We ran r2SCAN meta-GGA on N5 Ti3 V2 in No. 166 (uniaxially strained by +2% along [0001]) and found that its a is 2.950 Å, its unit cell dimension c is 36.85 Å, its volumetric mass density is 5.662 g/cc, its mean nearest-neighbor separation is 2.095 Å, its shortest center-to-vertex distance in the N coordination polyhedron is 2.086 Å and its d$_{max}$ from N to its first coordination shell is 2.122 Å.
When AgAlS2 in P3m1 (+2% uniaxial strain along [1-100], other dimensions held) is calculated with r2SCAN meta-GGA (remark: without LO-TO splitting), the maximum zone-center phonon frequency (no LO-TO splitting) is 434 cm⁻¹.
When Fe3 Li3 O8 Pd1 in No. 166 (under biaxial strain of +1.6% in the (0001) plane, other dimensions fixed) is calculated with r2SCAN meta-GGA, the computed band gap is 0.75 eV.
When Ba2HfZrO6 in Fm-3m is calculated with DFT-LDA, the volumetric mass density is 7.479 g/cc, the mean nearest-neighbor separation is 2.237 Å, the a is 8.285 Å and the ⟨d⟩ from the Hf site to its 6 NNs is 2.061 Å.
When CaPbSe2 in R-3m is calculated with MACE-MPA-0 (machine-learned potential), the elastic stiffness constant C$_{44}$ is 34.48 GPa, the Poisson's ratio ν$_{H}$ in the Hill approximation is 0.255, the polycrystalline P-wave velocity is 3.659 km s⁻¹, the shear sound speed (polycrystalline) is 2.099 km s⁻¹ and the Debye temperature Θ$_{D}$ from the average sound velocity is 227.2 K.
When fluorite-type PtIn$_{2}$ (under an applied pressure of 2 GPa) is calculated with DFT (PBEsol), the volume is 21.2 A^3/atom. Measurements on PtIn2 (Fm-3m) at ambient pressure find a volume of 21.48 Å³/atom (diffraction).
We ran r2SCAN meta-GGA on chromia in No. 167 (under biaxial strain of -3% in the (0001) plane) and found that its magnetic moment per atom is 0.00 μ_B/atom.
When Cs2KCoF5 in P4/mbm is calculated with PBE+U, the volume is 23.1 A^3/atom.